Band gap: theory against experiment

Sc5Ir4Si10 (P4/mbm)
- lab: 0 eV (a metal, no gap)
- calculated, r2SCAN meta-GGA: 0.00 eV

Mg2Cu (Fddd)
- lab: 0 eV (metallic, no gap)
- calculated, DFT-LDA: 0.00 eV
- calculated, r2SCAN meta-GGA: 0.00 eV
- calculated, BEEF-vdW: 0.00 eV
- calculated, DFT (PBEsol): 0.00 eV
- calculated, optB88-vdW: 0.00 eV
- calculated, DFT (PBE): 0.00 eV
- calculated, r2SCAN+rVV10: 0.00 eV
- calculated, LAK: 0.00 eV

cotunnite (PbCl2)
- lab: 4.86 eV (orthorhombic, 5 K, from n=1 and n=2 excitons, assumed hydrogenic, exciton series)
- calculated, PBE0: 5.50 eV
- calculated, DD-RSH-CAM: 5.33 eV
- calculated, r2SCAN meta-GGA: 4.31 eV
- calculated, HSE06 hybrid DFT: 4.81 eV
- calculated, GW (G0W0 from HSE06): 5.68 eV
- calculated, DFT (PBEsol): 3.74 eV
- calculated, HLE17, on the r2SCAN+rVV10 structure: 4.76 eV
- calculated, DFT-LDA: 3.60 eV

omeiite (OsAs2) (Pnnm)
- lab: 0.9 eV (optical gap, 298 K, diffuse reflectance)
- calculated, TASK, on the r2SCAN structure: 0.93 eV
- calculated, DFT-LDA: 0.60 eV
- calculated, PBE0: 1.94 eV
- calculated, HSE06 hybrid DFT: 1.27 eV
- calculated, GW (G0W0 from PBE): 1.01 eV
- calculated, GW (G0W0 from LDA): 0.91 eV
- calculated, GW (G0W0 from r2SCAN): 1.01 eV
- calculated, r2SCAN meta-GGA: 0.80 eV

B20 FeGe
- lab: 0 eV (a metal, no gap)
- calculated, HSE06 hybrid DFT: 0.00 eV
- calculated, DFT (PBEsol): 0.00 eV
- calculated, PBEsol+DMFT: 0.00 eV
- calculated, r2SCAN+rVV10: 0.00 eV
- calculated, DFT-LDA: 0.09 eV
- calculated, optB88-vdW: 0.00 eV
- calculated, r2SCAN meta-GGA: 0.00 eV
- calculated, r2SCANh: 0.00 eV

TaReSi (Ima2)
- lab: 0 eV (a metal, no gap)
- calculated, DFT (PBE): 0.00 eV
- calculated, LAK: 0.00 eV
- calculated, DFT (PBEsol): 0.00 eV
- calculated, r2SCAN meta-GGA: 0.00 eV
- calculated, vdW-DF-cx: 0.00 eV

Ni3(PO4)2 (P21/c)
- lab: 4.74 eV (powder, diffuse reflectance)
- calculated, r2SCAN+U: 3.53 eV
- calculated, r2SCAN meta-GGA: 2.10 eV

NaBrO3 (P213)
- lab: 4.85 eV (optical gap, single crystal, fundamental absorption, indirect transitions, optical absorption)
- calculated, B3LYP: 6.68 eV
- calculated, DFT-LDA: 4.44 eV
- calculated, HSE06 hybrid DFT: 6.35 eV
- calculated, PBE0: 7.34 eV
- calculated, r2SCAN meta-GGA: 5.19 eV
- calculated, DFT (PBEsol): 4.44 eV
- calculated, DFT (PBE): 4.51 eV
- calculated, BEEF-vdW: 4.62 eV